[TM] zinc blende AlN, (001) in-plane biaxial strain of +2%: volume = 10.6 A^3/atom; vs lab value: unstrained AlN (P63mc): volume 10.43 Å³/atom (diffraction)
[DFT-r2SCAN] CoCu₂In in P4/mmm (remark: doubtful: the run may have ended in a false, metastable or unconverged electronic or spin state): volume = 13.2 A^3/atom
[DFT-r2SCAN] Mg₂STe in I-42d, under an applied pressure of 1 GPa: volume = 27.0 A^3/atom
[r²SCAN+rVV10] MgCdZnSe₃ in P1: volume = 25.5 A^3/atom